PBE+U run on orthorhombic MgCrFe4O8 [Imm2, no. 44] finished: unit-cell parameter a = 5.999 angstrom, b-axis length = 6.046 angstrom, lattice constant c = 8.750 angstrom
PBE+U run on cubic CaZn3Cr4O12 [Im-3, no. 204] finished: unit-cell parameter a = 7.410 angstrom
PBE+U run on orthorhombic K2MnNiF7 [Imma, no. 74] finished: unit-cell parameter a = 7.666 angstrom, b-axis length = 10.73 angstrom, lattice constant c = 7.980 angstrom
PBE run on orthorhombic bismuth orthotantalate [Cmc2_1, no. 36], +0.75% uniaxial deformation along [100] finished: unit-cell parameter a = 3.974 angstrom, b-axis length = 15.47 angstrom, lattice constant c = 5.681 angstrom, density ρ = 8.633 g/cm^3, nearest-neighbor distance averaged over all atoms = 2.040 angstrom, d_min(O–first shell) = 1.895 angstrom [experiment: unstrained BiTaO4 (phase not stated): density = 9.149 g/cm³ (from XRD lattice parameters)]
PBEsol run on cubic potassium tantalum oxide, +1.6% (111) biaxial strain finished: unit-cell parameter a = 4.017 angstrom, density ρ = 6.870 g/cm^3, nearest-neighbor distance averaged over all atoms = 2.170 angstrom, d_min(K–first shell) = 2.813 angstrom, maximum first-shell bond length around potassium = 2.867 angstrom, strain along the (111) plane normal = -1.274 % [experiment: unstrained KTaO3 (Pm-3m): a = 3.984 Å (X-ray powder diffraction); unstrained KTaO3 (perovskite type, Pm-3m): density = 7.013 g/cm³ (X-ray cell volume)]
PBEsol run on α-quartz silicon dioxide, -0.5% (0001) biaxial strain finished: unit-cell parameter a = 4.923 angstrom, lattice constant c = 5.447 angstrom, density ρ = 2.618 g/cm^3, nearest-neighbor distance averaged over all atoms = 1.620 angstrom, d_min(Si–first shell) = 1.620 angstrom, maximum first-shell bond length around silicon = 1.624 angstrom [experiment: unstrained SiO2 (quartz, P3121): a = 4.913, c = 5.405 Å (298 K); unstrained SiO2 (β-quartz (low-temperature form, trigonal), P3121): density = 2.65 g/cm³ (293 K)]
r2SCAN run on rhombohedral Ga4Cl7 [R-3m, no. 166], pressure: 6 GPa finished: unit-cell parameter a = 6.485 angstrom, lattice constant c = 39.59 angstrom, density ρ = 3.641 g/cm^3, nearest-neighbor distance averaged over all atoms = 2.363 angstrom, d_min(Cl–first shell) = 2.140 angstrom, maximum first-shell bond length around chlorine = 2.319 angstrom
r2SCAN run on monoclinic TiTaC2 [C2/m, no. 12], +0.75% uniaxial deformation along [001] finished: unit-cell parameter a = 10.32 angstrom, b-axis length = 3.114 angstrom, lattice constant c = 5.433 angstrom, density ρ = 9.776 g/cm^3, nearest-neighbor distance averaged over all atoms = 2.181 angstrom, d_min(C–first shell) = 2.175 angstrom